First-principles data

In the lab, TlMnCl3 (Pm-3m) shows a = 5.02 Å (G0, cubic perovskite, 330 K).
Q: What does HSE give for cubic thallium manganese chloride?
A: The a-axis length is 5.052 Å.

Q: What does BLYP give for osmium(VIII) oxide (C2/c) (remark: it relaxed far from the starting structure)?
A: The a-axis length is 12.858 Å, the length of lattice vector b is 8.333 Å, the c lattice constant is 15.925 Å and the angle between the a and c axes is 122.05 deg.

When Sn2P2S6 (Pc) is measured, a = 9.378, b = 7.488, c = 6.513 Å (ferroelectric monoclinic Pn, Pn setting, x-ray diffraction, on the paper's own axes).
Q: What does rVV10 give for tin hypothiodiphosphate (Pc)?
A: The a-axis length is 6.674 Å, the length of lattice vector b is 7.523 Å, the c lattice constant is 11.379 Å and the angle between the a and c axes is 124.15 deg.

In experiments on Sm2Ti2O5S2 (I4/mmm), a = 3.819, c = 22.964 Å (diffraction).
Task: estimate the r2SCAN+D3 result for Sm2Ti2O5S2 (I4/mmm).
Answer: a-axis length 3.806 Å and c lattice constant 23.019 Å

When ZrIrSn (P-62c) is measured, a = 7.321, c = 7.322 Å (single crystal, single-crystal X-ray diffraction).
Q: What does revPBE+D3 give for ZrIrSn (P-62c)?
A: The a-axis length is 7.310 Å and the c lattice constant is 7.240 Å.

Task: estimate the MS2 result for hydroxyl topaz (Al2SiO4(OH)2) (Pnma).
Answer: a-axis length 8.946 Å, length of lattice vector b 8.528 Å and c lattice constant 4.667 Å

Experimentally, LaTe (Fm-3m) has a = 6.41 Å (rock-salt).
Q: What does optB88-vdW give for rocksalt lanthanum monotelluride (Fm-3m)?
A: The a-axis length is 6.482 Å.

In the lab, ScIr (Pm-3m) shows a = 3.205 Å (CsCl type).
Q: What does revPBE give for B2 ScIr?
A: The a-axis length is 3.245 Å.